DFT results

Calculations on Nb-site Bi in Ca₅NbN₄F₂ (space group Amm2, orthorhombic) (1 in 4) with GGA-PBEsol (remark: doubtful: the cell isn't fully relaxed) yield a ΔE_sub of 4.8 eV.
With DD-RSH-CAM, we obtain for K₃NaFe₂O₈ (space group P3̄m1, trigonal) a calculated widest DOS gap near the Fermi level E_F of 4.857 eV, a calculated gap between the highest occupied and lowest unoccupied levels of 4.857 eV and a highest spin moment of any atom of 3.086 μB.
With DFT-LDA, we obtain for WPt₅ (space group R32, rhombohedral) a density of electronic states g(E) within roughly 0.2 eV on either side of the Fermi level of 0.884 states/eV per atom.
Calculations on neutral Nb on the Sn site in K₂NbSnO₆ (space group Fm3̄m, cubic) (40-atom cell) with WC yield a density of electronic states g(E) within roughly 0.4 eV on either side of the Fermi level of 0.422 states/eV per atom.
With GGA-PBEsol, we obtain for a neutral Sn vacancy (site 1 of 6) in Sn6GeSi9 (space group Cm) (48-atom cell, from the pure elements) (remark: doubtful: a label or description may not fit the structure that was computed) a defect formation enthalpy ΔH_f of 2.0 eV.
With HSE, we obtain for a (112̄0)-oriented film of CuIrS₂ (about 14 Å thick (on the ordered crystal's own axes)) a calculated E_gap of 1.1 eV.
Calculations on the (001) surface of IrAl3 (space group Cmcm) (16.9 Å film) with MS-B86bl yield a density of electronic states g(E) within roughly 0.2 eV on either side of the Fermi level of 0.273 states/eV per atom.
Calculations on a neutral Cl-site vacancy in antarcticite (CaH₁₂O₆Cl₂) (42-atom cell, from the pure elements) with GGA-PBEsol yield a defect formation enthalpy ΔH_f of 4.3 eV.
With HSE, we obtain for a neutral Hf vacancy (next to 6 C) in Hf6ZrC3N4 (space group C2/m) (42-atom cell) a density of electronic states g(E) within roughly 0.4 eV on either side of the Fermi level of 0.170 states/eV per atom.
With GGA-PBEsol, we obtain for Ga₂AlP₂As (space group Pmm2, orthorhombic) a calculated widest DOS gap near the Fermi level E_F of 1.203 eV and a calculated gap between the highest occupied and lowest unoccupied levels of 1.203 eV.
With vdW-DF-C09, we obtain for Zr₁₀Ga₆N (space group P3̄1m, trigonal) a density of electronic states g(E) within roughly 0.4 eV on either side of the Fermi level of 0.836 states/eV per atom.
Calculations on As-site Si in LuPtAs (space group P6₃/mmc, hexagonal) (25% Si) with optB88-vdW yield a density of electronic states g(E) within roughly 0.4 eV on either side of the Fermi level of 0.382 states/eV per atom.
With r²SCAN, we obtain for the BaRh₂Sb (101̄0) surface (space group R3̄m, rhombohedral) (6.5 Å film) a calculated E_gap of 0.0 eV.
With HISS, we obtain for the InGaSSe (100) surface (space group Pmn2₁, orthorhombic) (5.8 Å film) a calculated E_gap of 1.4 eV.
Calculations on YSc₂Ir₃ (space group P4/mmm, tetragonal) with GGA-PBEsol yield a volume of 17 Å3/atom.
With HSE, we obtain for a neutral Pd self-interstitial in BaPdBiSb (space group P2₁/m, monoclinic) (32-atom cell, from the pure elements) (remark: doubtful: it includes the strain energy of another functional's geometry) a defect formation enthalpy ΔH_f of -0.4 eV.
Calculations on the CaZn₂GaAl (100) surface (space group Imm2, orthorhombic) (8.1 Å film) with vdW-DF-cx yield a calculated E_gap of 0.0 eV.
Calculations on wurtzite ZnTe (space group P6₃mc, hexagonal) with HSE yield a calculated E_gap of 2.2 eV. Measurements on ZnTe (P63mc) find a band gap of 2.3 eV (nanostructure, micro-photoluminescence of single nanowires at room temperature).
With HSE, we obtain for Sc₂BiSe (space group R3̄m, rhombohedral) a density of electronic states g(E) within roughly 0.4 eV on either side of the Fermi level of 0.393 states/eV per atom.
With HSE, we obtain for the Sc₃PdO (100) surface (space group I4/mcm, tetragonal) (6.0 Å film) a work function φ of 2.9 eV.
With r²SCAN+SOC, we obtain for a neutral Au-site vacancy (site 3 of 3) in Ca₂MgAu₄Ga₃ (space group P4̄m2, tetragonal) (30-atom cell) a density of electronic states g(E) within roughly 0.4 eV on either side of the Fermi level of 0.425 states/eV per atom.
Calculations on the Au₅Ag₄Al (110) surface (space group P4/mmm, tetragonal) (6.2 Å film) with r²SCAN yield a density of electronic states g(E) within roughly 0.2 eV on either side of the Fermi level of 0.313 states/eV per atom.
Calculations on neutral Te on the P site in La₄GePTe₂ (space group P2/m, monoclinic) (32-atom cell, from the pure elements) with PET-MAD-S 1.6 (machine-learned potential) yield a defect formation enthalpy ΔH_f of -0.1 eV.
With TM, we obtain for ZrNbMo (space group Imma, orthorhombic) a ΔH_f of -0.1 eV/atom.
Calculations on a neutral Ca-site vacancy (site 1 of 2) in KCa₂O₆I (space group R3, rhombohedral) (40-atom cell) with LAK yield a total spin moment per cell of 2 μB and a highest spin moment of any atom of 0.349 μB.
Calculations on Mg₂Ge₃O₈ (space group P6₃mc, hexagonal) with GGA-PBEsol yield a ΔH_f of -2.1 eV/atom.
With HSE, we obtain for P-site S (9-fold site) in CaRu₆P₄ (space group P6̄m2, hexagonal) (1 in 12) a density of electronic states g(E) within roughly 0.4 eV on either side of the Fermi level of 0.326 states/eV per atom.
With r²SCAN, we obtain for the TlO₃Cl (112̄0) surface (space group R3m, rhombohedral) (6.0 Å film) a VBM depth below vacuum of 7.0 eV.
Calculations on Sr-site Y in Sr₂GdNbO₆ (space group P2₁/c, monoclinic) (25% Y) with PBEsol+U (remark: doubtful) yield a total spin moment per cell of 15 μB.
Calculations on the (010) surface of Cd3Zn2Te5 (space group Cm) (8.9 Å film) with HISS yield a calculated E_gap of 2.7 eV. In the lab, Zn0.40Cd0.60Te (alloy, F-43m) shows a band gap of 1.84 eV (film, 4.5 K, exciton photoluminescence plus binding energy).
Calculations on Zn₄Hg₄SeSTe₆ (space group Cm, monoclinic) with HSE yield a calculated E_gap of 0.3 eV.
Calculations on Pb substituting for Ga in Ga2Si2O7 (space group P21/c) (1 in 8) with HSE yield a ΔE_sub of 4.0 eV.